Computed values

crystal & symmetry & case & measured & functional & result \\
\hline
intermetallic HfAgNiCu & Pmmm & - & - & LDA (VWN) & D(E) averaged from about 0.2 eV below to about 0.2 eV above E$_{F}$ 0.610 states/eV per atom; Fermi-surface average of v$_{F}$ 4.440 10⁵ m/s \\
tetragonal CoRh$_{2}$Sb & - & - & ordered moment = 2.24 μB (tetragonal D022 Heusler, single crystal, for Co, 10 K, single-crystal neutron diffraction) & TASK & D(E) averaged from about 0.2 eV below to about 0.2 eV above E$_{F}$ 0.383 states/eV per atom; Fermi-surface average of v$_{F}$ 5.370 10⁵ m/s; spin polarization near E$_{F}$ -22.52 %; largest local spin magnetic moment μ$_{spin}$ 2.043 μ_B \\
Y$_{2}$RuSi$_{2}$ (yttrium ruthenium silicide) & P4/mbm & - & - & r2SCAN-L & D(E) averaged from about 0.2 eV below to about 0.2 eV above E$_{F}$ 0.500 states/eV per atom \\
ScSi2 & Cmcm & - & - & DFT-LDA & D(E) averaged from about 0.2 eV below to about 0.2 eV above E$_{F}$ 0.361 states/eV per atom \\
intermetallic TaMo$_{5}$ & P2/m & -2% [100] uniaxial strain & - & WC & D(E) averaged from about 0.2 eV below to about 0.2 eV above E$_{F}$ 0.508 states/eV per atom; energy difference ΔE with respect to the unstrained lattice 6.145 meV/atom; uniaxial stress (tension positive) -6.240 GPa \\
LaNiGe$_{2}$ (lanthanum nickel germanide) & R$\bar{3}$m & - & - & r2SCAN+rVV10 & D(E) averaged from about 0.2 eV below to about 0.2 eV above E$_{F}$ 0.328 states/eV per atom; Fermi-surface average of v$_{F}$ 5.724 10⁵ m/s; free-carrier plasma energy averaged over all directions 4.013 eV; in-plane Drude plasma frequency 4.063 eV; c-axis Drude plasma frequency 3.910 eV; ⟨ρλ⟩ (orientational average) 19.39 10⁻¹⁶ Ω m² \\
intermetallic BaMg$_{2}$Cu$_{2}$ & I4/mmm & -1.5% [001] uniaxial strain & - & DFT-LDA & D(E) averaged from about 0.2 eV below to about 0.2 eV above E$_{F}$ 0.564 states/eV per atom; uniaxial stress (tension positive) -0.463 GPa \\
GeTi$_{2}$SiSb$_{2}$ & P$\bar{4}$m2 & - & - & HSE06 hybrid DFT & D(E) averaged from about 0.2 eV below to about 0.2 eV above E$_{F}$ 0.363 states/eV per atom \\